crystal & symmetry & case & theory & result & experimental value \\
\hline
Fe$_3$Mn$_2$ & - & (001) film, about 13 Å thick ({310} on the underlying cubic axes) & PBEsol & net magnetic moment 1.88 μB per atom & - \\
VB & Fm-3m & (110) surface, 9.1 Å film & PET-MAD-S 1.6 (machine-learned potential) & surface energy 3.98 J/m² & - \\
VNbTaN$_3$ & R3, No. 146 & hafnium replacing tantalum (Hf$_\text{Ta}$), 1 in 4 & r2SCAN & lattice constant a 5.025 Å; lattice constant c 8.419 Å; mean distance from the doped site to its 6 nearest neighbours 2.211 Å; change in volume per atom 0.808 % & - \\
ZrO2 & P42/nmc & N substituting for O, 25% N & PBE & net spin moment of the cell 1 μB; largest spin moment on one atom 0.525 μB & - \\
zinc rhodate spinel & - & - & PBEsol & lattice constant a 8.496 Å; density 7.260 g/cm³; mean distance to the nearest neighbour 2.008 Å; mean distance from Zn to its 4 nearest neighbours 1.997 Å & a = 8.54 Å (powder) \\
antimony tritelluride (Sb$_2$Te$_3$) & R$\bar{3}$m, No. 166 & sheet, 3 layers & HSE06 & theoretical band gap 0.43 eV & bulk Sb2Te3 (R-3m): band gap = 0.3 eV (300 K) \\
ordered TiW0.5Mo0.5Si2 & Pmm2 & neutral V_Si (next to 2 Mo, 6 Si, 2 Ti and 2 W), 32-atom cell, from the pure elements & PET-MAD-S 1.6 (machine-learned potential) & formation energy 2.48 eV & - \\
Ti$_4$S$_2$Se$_3$Te$_3$ & P3m1, No. 156 & antimony replacing tellurium (Sb$_\text{Te}$) (site 3 of 3), 1 in 9 & PBE+D3(BJ) & density of states within about 0.4 eV of the Fermi level 0.672 states/eV per atom & - \\